Calculated properties

With r2SCAN+rVV10, we obtain for SrHg2O2 in C2/m a volume of 21.0 Å³ per atom.
Calculations on Ir2NbGa in I4/mmm with r²SCAN yield a volume of 15.0 Å³ per atom.
Calculations on SrAu2Al2 in P4/nmm with r²SCAN yield a volume of 21.2 Å³ per atom.
With r²SCAN, we obtain for RaBa in Fd-3m a volume of 68.8 Å³ per atom.
Calculations on Sc2Se3 in R-3 with r²SCAN yield a volume of 24.7 Å³ per atom.
With PBEsol, we obtain for Ca3AgAl5 in P-3m1 a volume of 20.7 Å³ per atom.
With r²SCAN, we obtain for LaYB2N2 in Amm2 a volume of 13.1 Å³ per atom.
Calculations on sphalerite ZnSe with HSE06 yield a volume of 23.2 Å³ per atom. As measured, it has a volume of 22.76 Å³/atom (diffraction).
With r²SCAN, we obtain for ordered Hg1.5Zn0.5SeCl2 in Cmc2_1 a volume of 28.1 Å³ per atom.
With r2SCAN+rVV10, we obtain for Ba2ScPaO6 in R-3 a volume of 15.4 Å³ per atom.
Calculations on Rb2PtC2 in P-3m1 with r2SCAN+rVV10 yield a volume of 25.6 Å³ per atom. In the lab, it shows a volume of 26.08 Å³/atom (diffraction).
Calculations on VCrP in Pnma with r²SCAN yield a volume of 12.3 Å³ per atom.